Computed values

Formula, Space group, Case, experiment, Functional, Result
tetragonal InTlSiSe4, No. 82, -, -, r²SCAN+rVV10, formation energy per atom -0.58 eV/atom
tetragonal PdRuBaSb2, No. 119, NSP calculation, -, r²SCAN+rVV10, formation energy per atom -0.60 eV/atom
cubic BiCdCs, No. 198, -, -, DFT-PBE, mass density 5.61 g/cm^3; formation energy ΔEcp relative to the most competing phases 14 meV/atom; E_coh per atom 1.64 eV/atom
Lu2Pd2Pb, Cmmm, -, Lu2Pd2Pb (P4/mbm): volume 21.07 Å³/atom (diffraction), r²SCAN+rVV10, cell volume per atom 21.4 Å³/atom